First-principles data

[HSE06+D3] NbF5 (C2/m): a-axis length = 9.595 angstrom, lattice parameter b = 14.422 angstrom, unit-cell edge length c = 5.076 angstrom, β = 96.48 deg [lab value: a = 9.486, b = 14.297, c = 4.989 Å (single crystal, 100 K, single-crystal XRD, on the paper's own axes)]
[PBE+D3] C (Fd-3m): ε_∞ = 5.83 [lab value: electronic permittivity = 5.67 (diamond, square of refractive index, optical refractive index)]
[rVV10] Mn2Sc Laves phase: a-axis length = 4.894 angstrom, unit-cell edge length c = 8.153 angstrom [lab value: a = 5.032, c = 8.253 Å (powder)]
[r2SCAN+rVV10] Ba3NiTa2O9 (P-3m1): Ni spin magnetic moment m_s = 1.69 Bohr magnetons
[vdW-DF-cx] TiEuO3 (No. 221): incompressibility = 190 GPa [lab value: bulk modulus = 180.9 GPa (cubic perovskite, powder, 300 K, high-pressure x-ray diffraction)]
[optB88-vdW] chalcopyrite InCuSe2: incompressibility = 55 GPa [lab value: bulk modulus = 62 GPa (chalcopyrite)]
[SCAN] In3AgK2Se6 (No. 15): a-axis length = 11.744 angstrom, lattice parameter b = 11.726 angstrom, unit-cell edge length c = 21.345 angstrom, β = 98.17 deg
[vdW-DF-cx] scacchite (MnCl2): atomic volume = 23 Å3/atom
[SCAN] tetragonal WSi2 (I4/mmm): second-order elastic constant C33 = 578 GPa, second-order elastic constant C44 = 204 GPa, second-order elastic constant C66 = 202 GPa [lab value: C33 = 552.3 GPa, C44 = 211.6 GPa, C66 = 217.5 GPa]
[PBE+D3] alpha-KNO3 (Pnma): static dielectric constant κ = 4 [lab value: static permittivity = 4.37 (powder, 293 K, radio-frequency dielectric measurement)]
[an optimally tuned hybrid with spin-orbit coupling] chalcostibite CuSbS2, on the r2SCAN+rVV10 structure: calculated min. direct gap = 1.59 eV [lab value: smallest direct gap = 1.6 eV (300 K, optical absorption)]
[HSE06+D3] NbI5 (P-1): E_f = -0.4 eV per atom [lab value: NbI5 (phase not stated): formation enthalpy = -64.6 kcal/mol (298 K)]